{"compound": "orthorhombic RbCuZrSe3", "space_group": "Cmcm", "method": "DFT-HSE06", "unit-cell parameter a [Å]": 3.919, "unit cell dimension b [Å]": 15.441, "c-axis lattice parameter [Å]": 10.213, "measured": "a = 3.895 Å (single crystal, 293 K, single-crystal X-ray diffraction, on the paper's own axes)"}
{"compound": "cubic AlSb", "space_group": "F-43m", "system": "cell and ions relaxed in r2SCAN+rVV10", "method": "G₀W₀@r2SCAN", "computed minimum direct energy gap [eV]": 2.52, "measured": "smallest direct gap = 2.22 eV"}
{"compound": "Heusler Ni2VGa", "method": "r2SCAN+D4", "atomic volume [Å^3/atom]": 11.7, "measured": "volume = 12.23 Å³/atom (diffraction)"}
{"compound": "tetragonal GdAg2", "space_group": "I4/mmm", "method": "DFT-r2SCAN", "unit-cell parameter a [Å]": 3.743, "c-axis lattice parameter [Å]": 9.313, "measured": "a = 3.743, c = 9.352 Å (diffraction)"}